We ran DFT-PBE on Si2CGe (P3m1) (+2% biaxial strain in the (10-10) plane) and found that its volume is 16 Å³/atom.
When Sc3Co2Si3 (scandium cobalt silicide) (Cmcm) is calculated with DFT-PBEsol, the volume is 15 Å³/atom.
We ran PW91 on AgIn5S8 (F-43m) and found that its volume is 24 Å³/atom.
When BaCa2Sb2 (Cmc21) is calculated with MACE-MPA-0 (machine-learned potential), the volume is 37 Å³/atom.
We ran vdW-DF on HgSiN2 (P-6m2) and found that its volume is 16 Å³/atom.
We ran DFT-PBEsol on ordered GaP0.25As0.25Sb0.5 (Cm) (biaxially strained by -1.6% in the (001) plane) and found that its volume is 24 Å³/atom.
When ordered In0.25Ga0.75As (Amm2) (biaxially strained by +3% in the (001) plane) is calculated with GFN1-xTB (tight binding), the volume is 25 Å³/atom.
We ran DFT-r2SCAN on LiBiV4O12 (lithium bismuth vanadium oxide) (P-1) (P = 5 GPa) and found that its volume is 11 Å³/atom.
When SrZn2Ge2 (strontium zinc germanide) (I4/mmm) (under uniaxial strain of -1% in the [100] direction) is calculated with SevenNet-l3i5 (machine-learned potential), the volume is 21 Å³/atom.
We ran PET-MAD-S 1.6 (machine-learned potential) on Li4GaBSb2 (R-3m) (at 6 GPa) and found that its volume is 15 Å³/atom.
When rutile niobium(IV) oxide is calculated with SevenNet-0 (machine-learned potential), the volume is 12 Å³/atom. In the lab, NbO2 (I41/a) shows a volume of 11.72 Å³/atom (diffraction).
When stishovite (SiO2) (P42/mnm) (at 4 GPa) is calculated with SevenNet-0 (machine-learned potential), the volume is 8 Å³/atom. Experimentally, SiO2 (P42/mnm) at ambient pressure has a volume of 7.76 Å³/atom (diffraction).
We ran DFT-PBEsol on zinc-blende ZnTe (under uniaxial strain of -4.5% in the [110] direction) and found that its volume is 27 Å³/atom. In the lab, unstrained ZnTe (F-43m) shows a volume of 28.22 Å³/atom (diffraction).
We ran DFT-r2SCAN on Pb4C3Ge (Amm2) (-2% biaxial strain in the (010) plane) and found that its volume is 21 Å³/atom.
We ran DFT-r2SCAN on ordered Ga0.75Al0.25P0.25As0.75 (Cm) (biaxially strained by +0.8% in the (010) plane) and found that its volume is 22 Å³/atom.
When Si4C3Ge (P-4m2) is calculated with PET-OMat-S (machine-learned potential), the volume is 13 Å³/atom.
We ran PET-OMAD-S (machine-learned potential) on wolframite-type scandium orthoniobate and found that its volume is 12 Å³/atom.
When delafossite ScCuO2 (R-3m) (under uniaxial strain of -1.2% in the [0001] direction) is calculated with DFT-PBE, the volume is 13 Å³/atom. Experimentally, unstrained ScCuO2 (R-3m) has a volume of 12.75 Å³/atom (diffraction).
We ran MACE-MPA-0 (machine-learned potential) on NaTmO2 (sodium thulium oxide) (I41/amd) and found that its volume is 13 Å³/atom.
When Sr2NbTiO6 (strontium niobium titanium oxide) (P4/mmm) (biaxially strained by -3% in the (110) plane) is calculated with PET-OMAD-S (machine-learned potential), the volume is 12 Å³/atom.
When Ba2TiNbO6 (barium titanium niobium oxide) (P4/mmm) (biaxially strained by -2% in the (001) plane) is calculated with DFT (LDA), the volume is 12 Å³/atom.
We ran SevenNet-l3i5 (machine-learned potential) on SrCaRu2O6 (I-42m) (-3% uniaxial strain along [100]) and found that its volume is 12 Å³/atom.
When Ni3GeSi2 (Pm) (under uniaxial strain of -1% in the [001] direction) is calculated with DFT-PBEsol, the volume is 12 Å³/atom.
We ran DFT-PBEsol on Heusler Co2MnGa (Fm-3m) (at 12 GPa) and found that its volume is 11 Å³/atom.
We ran DFT (LDA) on HfTaSi4 (hafnium tantalum silicide) (F222) and found that its volume is 15 Å³/atom.
When ordered Hf0.4Ti0.6N (R-3m) is calculated with DFT-PBE, the volume is 10 Å³/atom.
We ran PET-OMat-S (machine-learned potential) on the Be-Fe-Ni compound BeFeNi2 (P4/mmm) (biaxially strained by +1.5% in the (001) plane) and found that its volume is 10 Å³/atom.
We ran DFT-PBE on LiAuTe (lithium gold telluride) (Fddd) (under uniaxial strain of +3% in the [010] direction) and found that its volume is 27 Å³/atom.
When the Cu-Al compound Cu7Al (R-3m) (biaxially strained by -2.4% in the (11-20) plane) is calculated with DFT-PBEsol, the volume is 12 Å³/atom.
We ran PET-OMat-S+D3(BJ) (machine-learned potential) on GaAl2P3 (Cm) and found that its volume is 20 Å³/atom.
When K2S2O4ClF (Pm) (under uniaxial strain of -2% in the [100] direction) is calculated with DFT (LDA) (remark: doubtful: it relaxed to a cell whose proportions differ from the given one's by over 8%), the volume is 17 Å³/atom.
When SrFCl (P4/nmm) is calculated with SevenNet-l3i5 (machine-learned potential), the volume is 20 Å³/atom. Experiment gives it a volume of 19.74 Å³/atom (diffraction).